Computed values

When orthorhombic Li$_2$Ag$_2$Sn$_2$SbAs$_3$ in #42 is calculated with PET-OMat-S (machine-learned potential), the cell volume per atom is 25 Å^3/atom.

We ran PET-MAD-S 1.6 (machine-learned potential) on Ga2SbP in P-4m2 and found that its cell volume per atom is 24 Å^3/atom.

We ran PET-OMat-S (machine-learned potential) on orthorhombic TiTaNbMo$_3$ in #35 and found that its cell volume per atom is 17 Å^3/atom.

When Ni is calculated with revTPSS (remark: doubtful: the cell isn't fully relaxed), the cell volume per atom is 10 Å^3/atom. Experiment gives it a volume of 10.94 Å³/atom (diffraction).

When 3R-InSe is calculated with PBE+D3(BJ), the cell volume per atom is 29 Å^3/atom.

We ran GGA-PBE on rhombohedral Al$_2$NP in #160 and found that its cell volume per atom is 15 Å^3/atom.

We ran EAM (force field) on trigonal PdNi$_2$ in #164 and found that its cell volume per atom is 12 Å^3/atom.

We ran GGA-PBE on monoclinic SnSiO$_4$ in #5 and found that its cell volume per atom is 18 Å^3/atom.

When zinc-blende CdS in #216 is calculated with Stillinger-Weber (force field), the cell volume per atom is 25 Å^3/atom. As measured, it has a volume of 24.81 Å³/atom (diffraction).

We ran GGA-PBEsol on tetragonal CaPd$_2$Ge$_2$ in #139 and found that its cell volume per atom is 18 Å^3/atom.

When double perovskite K$_2$NaAlH$_6$ is calculated with PBEsol+D3(BJ), the cell volume per atom is 12 Å^3/atom.

When YInGa2O6 in R3 is calculated with GGA-PBEsol, the cell volume per atom is 12 Å^3/atom.